Calculated properties

crystal	symmetry	system	measured	method	result
rhombohedral CdZn4Se2Te3	R3m, No. 160	-	-	r2SCAN meta-GGA	electron effective mass m* 0.12 m_e
tetragonal SnAgSb	P4/nmm, No. 129	-	-	r2SCAN meta-GGA	enthalpy of formation 0.14 eV atom⁻¹
In4Co4BiSb3	P-43m	+2% uniaxial strain along [110], other dimensions held	-	rVV10	density of electronic states g(E) within roughly 0.4 eV on either side of the Fermi level 0.788 states/eV per atom
Ba2CdWO6	I4/m	-	-	DFT-LDA	stiffness matrix element C33 227.9 GPa; stiffness matrix element C44 27.80 GPa; Poisson's ratio from the Hill-averaged bulk and shear moduli 0.365; longitudinal wave velocity of the polycrystalline aggregate 5.075 km s⁻¹; isotropic aggregate VS 2.342 km s⁻¹; θD from the mean sound velocity 326.2 K
LaSF	R-3m	-	LaSF (P4/nmm): band gap 2.8 eV (optical absorption edge)	CAM-B3LYP	calculated lowest direct bandgap 7.059 eV
orthorhombic InGaAlBSb4	P222, No. 16	-	-	r2SCAN meta-GGA	crystallographic density Dx 5.355 g/cm3; mean nearest-neighbor separation 2.497 angstrom; length of lattice vector a 5.986 angstrom; lattice constant b 6.039 angstrom; length of lattice vector c 6.085 angstrom; avg. distance from Ga to its 4 NNs 2.669 angstrom
orthorhombic ordered In0.8Ga0.2Sb	Imm2, No. 44	+2.4% biaxial strain in the (001) plane, other dimensions held	-	r2SCAN meta-GGA	mean nearest-neighbor separation 2.811 angstrom; shortest center-to-vertex distance in the Sb coordination polyhedron 2.708 angstrom; longest center-to-vertex distance in the Sb coordination polyhedron 2.887 angstrom
monoclinic PbCd2SeTe2	Cm, No. 8	+1.5% uniaxial strain along [010]	-	r2SCAN meta-GGA	longest center-to-vertex distance in the Te coordination polyhedron 3.104 angstrom; strain averaged over the two transverse directions -0.520 %
tetragonal Nb3WMo4	P4/mmm, No. 123	-	-	HSE06 hybrid DFT	calculated bandgap energy 0.00 eV
AlTaO4	Cmmm	on the lattice of GaTaO4	-	PBEsol0	calculated lowest direct bandgap 4.146 eV
Ni2AuCu	P4/mmm	-	-	TPSS	calculated bandgap energy 0.00 eV
orthorhombic K2PdS2	Cmc2_1, No. 36	-	-	DFT (PBEsol)	volume per atom 24.3 A^3/atom
SnGeSi2O8	Cmmm	-	-	HSE06 hybrid DFT	calculated bandgap energy 4.60 eV
ZnSnSe	P3m1	on the lattice of HgSnSe	-	HISS	calculated bandgap energy 0.00 eV
monoclinic TaW2VP4	C2, No. 5	-	-	revTPSS	calculated bandgap energy 0.00 eV
RhScAl2S6	R-3	-	-	vdW-DF2	calculated bandgap energy 1.06 eV